HSE06 gives AgIn$_2$NiPd$_2$ [P3m1] (+2% equibiaxial strain in (11$\bar{2}$0)) a volume of 16.6 Å³ per atom. HSE06@PBE gives InAl3N4 [Pm] a computed E$_g$ of 3.33 eV. PBEsol gives MgPt$_2$Zr [P4$_2$/mmc] a volume of 17.1 Å³ per atom. HSE06 predicts that CoFe$_2$Ge$_8$Ni [Immm] (+1.6% equibiaxial strain in (010)) has a computed E$_g$ of 0.00 eV. WC gives Co$_8$Nb$_3$Ti [P3m1] a N(E) within ~0.4 eV of E$_F$ of 1.459 states/eV per atom, a spin polarization P close to the Fermi level of -4.62 % and a highest spin magnetic moment among all atomic sites of 0.409 μ_B. r2SCAN predicts that Al5Ga3As8 [Pmm2] has a computed lowest direct bandgap of 1.523 eV. MACE-MPA-0 (machine-learned potential) gives Ni3InSn3 [Cm] an incompressibility of 91 GPa. PBEsol gives Ba$_2$CCl$_2$N$_2$ [C2/m] (using the Eu$_2$CN$_2$Cl$_2$ cell parameters) a computed lowest direct bandgap of 4.056 eV. PBEsol predicts that Ge$_6$S$_5$ [C2/m] has a density ρ of 4.747 g/cm^3, an average distance from each atom to its closest neighbor of 2.523 angstrom, a cell parameter a of 6.202 angstrom, a lattice parameter b of 11.58 angstrom, a c of 6.289 angstrom and an angle β between the conventional lattice vectors a and c of 112.6 deg. r2SCAN predicts that CoPt2Zn [P4mm] has a N(E) within ~0.2 eV of E$_F$ of 0.404 states/eV per atom, an average v$_F$ of 6.490 10⁵ m/s, a spin polarization P close to the Fermi level of -14.34 % and a highest spin magnetic moment among all atomic sites of 1.966 μ_B. PET-OMAD-S (machine-learned potential) predicts that Hf3Pd5 [P4/mmm] has a Voigt–Reuss–Hill shear modulus of 48.04 GPa, a Hill-averaged Young's modulus of 131.0 GPa, an elastic stiffness coefficient c$_{11}$ of 191.2 GPa, an elastic stiffness coefficient c$_{12}$ of 163.9 GPa, an elastic stiffness coefficient c$_{13}$ of 117.4 GPa and an elastic stiffness coefficient c$_{33}$ of 261.0 GPa. r2SCAN+rVV10 predicts that Hf2MoSnTe6S2 [P2/m] has a density ρ of 6.681 g/cm^3, an average distance from each atom to its closest neighbor of 2.682 angstrom, a cell parameter a of 9.361 angstrom, a lattice parameter b of 3.853 angstrom, a c of 9.658 angstrom and an angle β between the conventional lattice vectors a and c of 90.70 deg. PET-OMat-S (machine-learned potential) predicts that NiO$_6$Sm$_2$Zn [C2/m] (remark: without LO-TO splitting) has a highest-frequency Γ mode without LO–TO splitting of 613 1/cm. PET-OMat-S (machine-learned potential) predicts that PdSSn [Pca2$_1$] (remark: without LO-TO splitting) has a highest-frequency Γ mode without LO–TO splitting of 294 1/cm. When C7H5Br2NO2 (P-1) at ambient pressure is measured, the volume is 12.35 Å³/atom (293 K, diffraction). rVV10 predicts that C7H5Br2NO2 [P-1] (at 1.5 GPa) has a volume of 11.1 Å³ per atom. HSE06+D3 predicts that C$_4$H$_6$N$_6$O$_3$ [C2/c] (external pressure of 2 GPa) has a computed lowest direct bandgap of 3.514 eV.